DFT results

## Tb4CuAl12 (Im-3m)
isotropic Eliashberg theory in r2SCAN results
superconducting transition temperature from isotropic Eliashberg theory: 0.0 K

## ordered Na4Sr0.5Ca0.5C3N6 (Pm-3m, no. 221)
r2SCAN results
formation energy: -0.70 eV/atom

## AgMgF5 (C2/c, no. 15), wavelength: 193
HSE06 results
refractive index n at 193 nm from the HSE06 band structure: 2.10
optical birefringence at a wavelength of 193 nm based on the HSE06 electronic structure: 1.139

## ZnGa2GeN4 (I-4, no. 82)
HSE06 results
computed band-gap energy: 2.83 eV
measured: ZnGa2GeN4 (alloy, P63mc): band gap = 3.02 eV

## FeMoO3 (R3c)
r2SCAN+U with independent particles and r2SCAN+U's gap results
variation of the optical absorption onset with polarisation: 0.01 eV
IPA optical dielectric constant: 6.65
absorption coefficient at 589 nm: 14.99 per μm
photovoltaic efficiency limit for an absorber thickness of 30 nm: 16.2 %

## GdAu3O6 (R-3)
r2SCAN results
modulus of rigidity: 31 GPa
elastic modulus: 80 GPa

## Ba4Al4Si3As (P-6m2, no. 187)
r2SCAN+rVV10 results
atomic volume: 27.4 Å3/atom

## 2H-YCuO2 (P63/mmc, no. 194)
r2SCAN+U results
density: 4.99 g/cc
decomposition energy (negative if stable): 15 meV atom⁻¹

## carbon diselenide (CSe2) (Cmce, no. 64)
r2SCAN's bands fitted to HSE06's (with spin-orbit coupling) results
bandgap of the input band structure (HSE06 with spin-orbit coupling, negative if the bands overlap): 2.45 eV

## SnAs (C2/m), temperature: 300, mass of: Sn, mass: 74.9
Boltzmann equation in r2SCAN+rVV10, with Sn's mass set to 74.9 results
relative coherence contribution to the lattice thermal conductivity at 300 K (BTE, r2SCAN, one element's mass changed): 1.00 %
four-phonon contribution to the total scattering rate of heat-carrying phonons at 300 K with one element's mass modified (BTE, r2SCAN): 9.0 %
phonon mean free path at 50% cumulative lattice thermal conductivity at 300 K (BTE, r2SCAN, one element's mass changed): 78.1 nm
κ_ph,a (300 K, r2SCAN BTE, modified mass for one atomic species): 3.99 W/m·K
b-axis lattice thermal conductivity at 300 K (BTE, r2SCAN) with the atomic mass of one element changed: 17.21 W/m·K
κ_ph ∥ c (300 K, phonon BTE, DFT-r2SCAN, modified mass for one element): 5.11 W/m·K

## alpha-dysprosium disilicate, (010)-oriented surface
r2SCAN results
surface energy per unit area: 1.32 J/m²

## Ba2Au3Zn (Fmmm, no. 69)
r2SCAN results
atomic volume: 28.2 Å3/atom

## Y3BiAl2O9 (P21/c)
r2SCAN results
density: 5.36 g/cc
decomposition energy (negative if stable): 46 meV atom⁻¹
E_coh per atom: 6.39 eV/atom

## CuPt-ordered GaAs0.5P0.5 (R3m, no. 160)
r2SCAN results
formation energy: -0.48 eV/atom

## YSc7O7 (F-43m, no. 216), spin-orbit: if heavy
r2SCAN with the coupling to phonons results
linear specific heat coefficient γ_el (r2SCAN, incl. any SOC correction): 37.51 mJ/(mol K²)

## Sc2Hf2C2NCl2 (P-3m1, no. 164)
r2SCAN results
atomic volume: 15.4 Å3/atom

## ordered Zr0.5Ti0.5RuRhAl (P-4m2, no. 115), temperature: 300, mass of: Zr, mass: 47.9
Boltzmann equation in r2SCAN, with Zr's mass set to 47.9 results
remark: without scattering by electrons
r2SCAN Boltzmann-transport lattice thermal conductivity κ_lat at 300 K, averaged over x, y and z, with the mass of one element artificially changed: 22.42 W/m·K
lattice thermal conductivity along the most conductive direction at 300 K (BTE, r2SCAN, atomic mass of one element changed): 22.67 W/m·K
lattice thermal conductivity along the least conductive direction at 300 K (BTE, r2SCAN, one element's atomic mass modified): 21.91 W/m·K
κ_L,max/κ_L,min at 300 K (r²SCAN, BTE, mass of one element modified): 1.03
mean phonon thermal conductivity of the isotopically pure crystal at 300 K from the Boltzmann transport equation in r2SCAN, with the mass of one element altered: 24.23 W/m·K
κ_ph,a (300 K, r2SCAN BTE, modified mass for one atomic species): 22.67 W/m·K

## RhBi2 (P-1)
anisotropic Eliashberg theory in r2SCAN results
anisotropic Eliashberg T_c (r2SCAN): 0.0 K
measured: RhBi2 (phase not stated): superconducting temperature = 2.2 K

## BaB3N3F2 (P-3, no. 147)
r2SCAN+rVV10 results
formation energy: -2.31 eV/atom

## KSc2GaO5 (P63/mmc, no. 194)
HSE06 results
formation energy: -2.85 eV/atom

## Sc2WO6 (P2/c, no. 13)
r2SCANh results
formation energy: -3.19 eV/atom

## ordered Hg0.25Zn0.75Te (I-42m, no. 121)
r2SCAN+rVV10 results
bulk elastic modulus: 50 GPa

## HgIn2Se3Br2 (C2, no. 5)
Meep, on r2SCAN+rVV10 with the gap of HSE06 results
wire-grid polarization extinction ratio (PER) at 193 nm: 36.7 dB
WGP transmittance T at λ = 193 nm: 26 %

## VRuIr6 (Immm, no. 71)
r2SCAN results
computed band-gap energy: 0.00 eV

## Mg8Ag3In3 (P4/mmm), spin-orbit: if heavy
phonons alone in r2SCAN, at 300 K results
ρ_ph(300 K) from r2SCAN with any SOC correction: 8.42 micro-ohm cm
r2SCAN electron mean free path at 300 K, including any spin-orbit correction: 14.0 nm

## ordered Zr1.5Ti0.5BeB3 (P6/mmm, no. 191)
r2SCAN results
computed band-gap energy: 0.00 eV

## NaGe3O (R-3m, no. 166)
HSE06 results
computed band-gap energy: 0.62 eV

## Sr2PdO3 (Pmma, no. 51), non-spin-polarized
r2SCAN results
computed min. direct gap: 0.60 eV

## CsHf2V3O12 (R-3c)
r2SCAN+U results
density: 4.53 g/cc
decomposition energy (negative if stable): -26 meV atom⁻¹

## Sc2RhIn (P4/mmm, no. 123)
r2SCAN results
density: 6.52 g/cc
decomposition energy (negative if stable): 30 meV atom⁻¹
E_coh per atom: 4.76 eV/atom
electronic density of states at the Fermi level N(E_F): 0.62 per eV per atom

## rock-salt TiC (Fm-3m)
r2SCAN, with independent particles results
film extinction coefficient at 365 nm: 2.48
thin-film refractive index (n) at λ = 365 nm: 2.83

## Lu3BiIn4Te6Se2 (R-3m, no. 166), (0001)-oriented surface
r2SCAN results
surface energy per unit area: 0.09 J/m²